When copper germanium telluride (space group No. 44) (+1% uniaxial strain along [001]) is calculated with r²SCAN, the cell volume per atom is 26.9 Å³ per atom.
We ran GGA-PBEsol on BSiSbN4 (space group R3) and found that its CBM effective mass is 0.68 m_0.
We ran r²SCAN on ZrNiCuIn (space group No. 216) and found that its E_form is -0.39 eV/atom.
When Y2MnZrS6 (space group No. 146) (+1.6% biaxial strain in the (10-10) plane) is calculated with TM, the net magnetic moment μ is 0.50 μ_B/atom.
When V5RhIn2 (space group No. 115) is calculated with MACE-MPA-0 (machine-learned potential), the E_form is 0.02 eV/atom.
We ran r2SCAN-L on body-centered cubic silver (at 10 GPa) and found that its electronic DOS in a window of about ±0.2 eV centered on the Fermi energy is 0.272 states/eV per atom and its mean magnitude of the group velocity on the Fermi surface is 14.06 10⁵ m/s.
When AgCu5 (space group R32) is calculated with r²SCAN, the electronic DOS in a window of about ±0.2 eV centered on the Fermi energy is 0.315 states/eV per atom.
When calcium molybdate (space group No. 88) (at 16 GPa) is calculated with PET-MAD-S 1.6 (machine-learned potential), the cell volume per atom is 11.3 Å³ per atom. Experiment gives CaMoO4 (I41/a) at ambient pressure a volume of 12.99 Å³/atom (298 K, diffraction).
When Mo2As2P (space group No. 8) is calculated with r²SCAN, the a is 18.12 Å, the lattice parameter b is 3.385 Å, the c lattice constant is 5.868 Å, the calculated density is 7.268 g/cm3, the mean NN distance is 2.427 Å and the β angle of the conventional unit cell is 108.9 °.
When Zr2MnIr2RhAl2 (space group No. 115) is calculated with r²SCAN, the cell volume per atom is 15.3 Å³ per atom.
We ran r²SCAN on MgAg2GeSe4 (space group C2) and found that its total-energy difference E − E(ordered I-42m) is -19.46 meV/atom.
We ran r²SCAN on IrIn4 (space group No. 229) (on the lattice of CoIn4) and found that its mean NN distance is 2.653 Å and its ⟨d_NN⟩ (Ir site, 8-fold coordination) is 2.653 Å.